Simulation summary

According to PBE+D3, BiSb3Te6 (space group R3m, no. 160) (remark: doubtful: the gap is so narrow that the bands may be crossed or inverted) has a calculated E_g (direct) of 0.022 eV. Measurements on BiSb3Te6 (alloy, R-3m) find a band gap of 0.17 eV (FTIR absorption edge).